{"compound": "Cu2InScO4", "space_group": "No. 164", "method": "PBE", "average volume per atom [Å3/atom]": 13.6}
{"compound": "Zr4CdAlC2", "space_group": "No. 187", "method": "PBE", "crystallographic density D_x [g/cc]": 6.112, "mean distance to the closest neighbouring atom [Å]": 2.506, "cell length a [Å]": 3.326, "unit-cell edge length c [Å]": 14.98, "average nearest-neighbor distance at the 3-coordinate Zr site [Å]": 2.295}
{"compound": "PbSeO4", "space_group": "No. 15", "method": "TPSS", "calculated lowest direct band-gap energy E_dir [eV]": 3.636, "experimental value": "PbSeO4 (P21/c): band gap 4.3 eV (powder, diffuse reflectance)"}
{"compound": "Fe3Co3Si2", "space_group": "R3m", "system": "-4.5% biaxial strain in the (0001) plane, other dimensions held", "method": "LDA", "remark": "doubtful", "density of states within about 0.2 eV of the Fermi energy [states/eV per atom]": 0.504, "spin polarization around the Fermi energy [%]": -16.41}
{"compound": "Na2Be3S4", "space_group": "No. 187", "system": "biaxial ε_∥ = +2.4%, (0001) plane", "method": "HSE06@PBE", "calculated lowest direct band-gap energy E_dir [eV]": 3.545}
{"compound": "Mg2SnSiN4", "space_group": "No. 82", "system": "biaxial ε_∥ = +4.5%, (001) plane", "method": "PBEsol", "ε_⊥ (normal to the (001) plane) [%]": -6.922}
{"compound": "PbGeSe2", "space_group": "No. 99", "method": "PBE", "remark": "doubtful: it includes the strain energy of another functional's geometry", "formation energy from the elements [eV atom⁻¹]": -0.20}
{"compound": "SnGe2Se3", "space_group": "No. 8", "method": "PBEsol", "average volume per atom [Å3/atom]": 23.4}
{"compound": "TaNbP2", "space_group": "P3m1", "method": "PBE", "mean carrier speed at the Fermi energy [10⁵ m/s]": 2.227}
{"compound": "Hf3Se5Te", "space_group": "P3m1", "method": "LDA", "calculated band gap E_g [eV]": 0.00}
{"compound": "PbCaO2", "space_group": "No. 51", "method": "PBE", "remark": "doubtful", "unit-cell edge length c [Å]": 5.470}
{"compound": "TiMoAl4", "space_group": "No. 22", "method": "SevenNet-l3i5 (machine-learned potential)", "average volume per atom [Å3/atom]": 15.6}